First-principles data

## orthorhombic KAg11V4O16 [No. 61]
DFT (PBE) results
formation energy: -1.20 eV per atom

## beta-ruthenium tetraphosphide
AM05 results
formation energy: -0.52 eV per atom

## orthorhombic perovskite strontium metaplumbate
r2SCAN+D4 results
formation energy: -1.98 eV per atom
expt.: formation enthalpy -949.4 kJ/mol (powder, 298.15 K, isoperibol solution calorimetry in 6M HCl)

## B2 YIr [No. 221]
HSE06+D3 results
formation energy: -0.94 eV per atom
expt.: formation enthalpy -132 kJ/mol (powder, direct synthesis calorimetry at 1473 K)

## hexagonal SrIn2As2 [No. 194]
r2SCAN+D4 results
formation energy: -0.80 eV per atom

## orthorhombic Rb(H2SeO3)(HSeO3) [No. 19]
vdW-DF3-opt2 results
formation energy: -1.13 eV per atom

## hexagonal EuAuSb [No. 194]
r2SCANh results
formation energy: -1.03 eV per atom

## hexagonal Sc5Sn3 [No. 193]
HSE06, corrected for spin-orbit coupling results
formation energy: -0.75 eV per atom